DFT results

HSE06 (with r²SCAN's spin-orbit coupling added) run on hexagonal KCuTe [P63/mmc, no. 194], gap: HSE06, wavelength: 589, thickness: 500 finished: calculated band gap with SOC = 1.54 eV, calculated band gap indirectness with SOC (E_dir − E_g) = 0.00 eV
HSE06, changed by as much as spin-orbit coupling changes PBE's run on demicheleite-(Cl) (BiSCl), gap: HSE06, wavelength: 900, thickness: 500 finished: calculated band gap with SOC = 1.92 eV; vs expt.: band gap = 1.89 eV (experimental value quoted from Springer Materials)
G₀W₀@r²SCAN (with r²SCAN's spin-orbit coupling added) run on orthorhombic LaAsS [Pnma, no. 62], gap: G0W0, wavelength: 1000, thickness: 500 finished: calculated band gap with SOC = 0.84 eV, calculated band gap indirectness with SOC (E_dir − E_g) = 0.00 eV
DFT-HSE06 run on Sr2Hf2Ta2O11 [P-1] finished: calculated band gap with SOC = 5.01 eV, ΔE vs. competing phases = 28 meV/atom
PBE0 run on hexagonal NaPbLuF6 [P-62c, no. 190] finished: calculated band gap with SOC = 6.02 eV, ΔE vs. competing phases = 23 meV/atom